DFT results

Task: estimate the DFT-r2SCAN result for the (010) face of BiNaO₂ (space group C2/c, monoclinic).
Answer: surface energy γ 0.2 J/m^2

Task: estimate the DFT-r2SCAN result for cubic Laves phase Ru₂La.
Answer: formation enthalpy -0.1 eV per atom

Q: What does DFT-r2SCAN give for Ni₅Th (space group P6/mmm, hexagonal)?
A: The volume per atom is 14 Å^3/atom.
Measurements on it find a volume of 14.02 Å³/atom (diffraction).

Task: estimate the r2SCAN+rVV10 result for NiAs-type iron(II) sulfide.
Answer: ρ 4.93 g/cc, decomposition energy ΔE_d (compound minus competing phases) 80 meV per atom and cohesion energy 4.45 eV per atom
In the lab, it shows a density of 4.83 g/cm³ (troilite, 301 K, X-ray density) and a cohesive energy of 4.14 eV per atom (NiAs type).